Computed values

Ni₃GeSe₄ [I-42m], neutral interstitial selenium, 32-atom cell, from the pure elements
functional: LDA
remark: doubtful: it includes the strain energy of another functional's geometry
formation energy E_f: 0.67 eV

Ti₄Cu₂O [Fd-3m], hafnium substituting for titanium (6-fold site), 1 in 16
functional: GGA-PBEsol
near-Fermi-level density of states (DOS, window half-width ≈ 0.4 eV): 0.883 states/eV per atom
spin polarization near E_F: -1.97 %
net spin magnetic moment per cell: 1.165 μ_B
highest spin moment of any atom: 0.069 μ_B

trirutile-type magnesium tantalate, hydrogen substituting for oxygen (site 2 of 2), 1 in 24
functional: revPBE0
remark: doubtful: the cell isn't fully relaxed
theoretical largest spacing between adjacent energy levels near the Fermi level: 4.335 eV
net spin magnetic moment per cell: 1 μ_B
highest spin moment of any atom: 0.202 μ_B
experiment: undoped MgTa2O6 (P42/mnm): band gap 4.28 eV (absorption edge in optical transmission)

PtS₂ (platinum disulfide) [R-3m], sheet, 1 layer
functional: SCAN
electron effective mass: 0.38 m0

CuMnSeTe [Cm], neutral interstitial selenium, 32-atom cell, from the pure elements
functional: HSE
remark: doubtful: it includes the strain energy of another functional's geometry
formation energy E_f: 1.17 eV

MgZrSb, (100) film, about 11 Å thick (on the ordered crystal's own axes), with Zn for the outermost Mg
functional: LDA
work function: 3.94 eV

Ta6WMo5 [Immm]
functional: r2SCAN+SOC
remark: doubtful: it includes the strain energy of another functional's geometry
E_form: -0.19 eV/atom

chalcopyrite silver aluminum sulfide [I-42d]
functional: PET-OMat-S (machine-learned potential)
C44: 24.95 GPa
Poisson's ratio from the Hill-averaged bulk and shear moduli: 0.359
polycrystalline P-wave velocity: 4.854 km s⁻¹
aggregate shear-wave velocity V_S: 2.279 km s⁻¹
Θ_D (elastic): 274.1 K